First-principles data

Formula  Space group  System  expt.  Theory  Remark  Result
MgCdCo2Te4  I-4m2  -  -  MACE-MPA-0 (machine-learned potential)  without LO-TO splitting  maximum zone-center phonon frequency (no LO-TO splitting) 226 cm⁻¹
NbFe2Si  Fm-3m  -  -  vdW-DF2  -  enthalpy of formation -0.22 eV/atom
monoclinic lanthanum tantalum niobium oxide La₂TaNbO₈  C2, monoclinic  +1.6% biaxial strain in the (100) plane  -  r2SCAN  -  cell volume per atom 14.1 Å^3/atom
β-TaNO  -  at 20 GPa  TaNO (P21/c) at ambient pressure: volume = 10.76 Å³/atom (diffraction)  SevenNet-0 (machine-learned potential)  -  cell volume per atom 10.2 Å^3/atom